Computed values

Ni<sub>7</sub>Ge [Fm-3m], (001) plane strained biaxially by +3.6% / r²SCAN (remark: without LO-TO splitting) / top optical phonon 296 cm⁻¹
In<sub>2</sub>Si<sub>2</sub>Te<sub>3</sub>S<sub>3</sub> [Cm] / rVV10 / mean electron mass 0.11 electron masses
Cu<sub>3</sub>Sc<sub>3</sub>SiSe<sub>8</sub> [P-4], (001) plane strained biaxially by -2.4% / PBEsol / computed band gap 1.07 eV
PbHfO3 [R3m] / WC / computed smallest direct gap 2.889 eV [expt.: PbHfO3 (perovskite, Pbam): band gap 3.4 eV (optical measurement)]
MoW<sub>3</sub>O<sub>12</sub> [Pm] / PBEsol (remark: doubtful) / mean electronic relative permittivity 6.005 / long-wavelength refractive index (mean over directions) 2.450
Na2ThBr6 [P-31m] / r2SCAN+D3(BJ)-ATM / volume 33.3 Å³ per atom
Lu<sub>2</sub>MnCo<sub>2</sub> [Immm] / HISS (remark: doubtful) / volume 20.7 Å³ per atom
ZrZnCuIn [F-43m] / HSE06 / volume 17.3 Å³ per atom
delafossite LaCuO<sub>2</sub>, uniaxial [11-20] strain of +3%, laterally clamped / SCAN0 / computed band gap 4.72 eV
Sc<sub>5</sub>Al<sub>2</sub>N<sub>7</sub> [R-3m] / r²SCAN / energy of formation -1.91 eV per atom
WZ InP, -0.75% axial strain in the [1-100] direction / GFN1-xTB (tight binding) / lowest optical phonon at the zone centre (negative if imaginary) 45.67 cm⁻¹
Ir<sub>4</sub>Cd<sub>4</sub>AlB [C2/m] / PBEsol / density of states within about 0.2 eV of the Fermi level 0.395 states/eV per atom / shear modulus (Hill average) 56.93 GPa / Young's modulus (Hill average) 152.8 GPa / Poisson's ratio (Hill average) 0.342 / longitudinal speed of sound in a polycrystal 4.296 km/s / transverse speed of sound in a polycrystal 2.106 km/s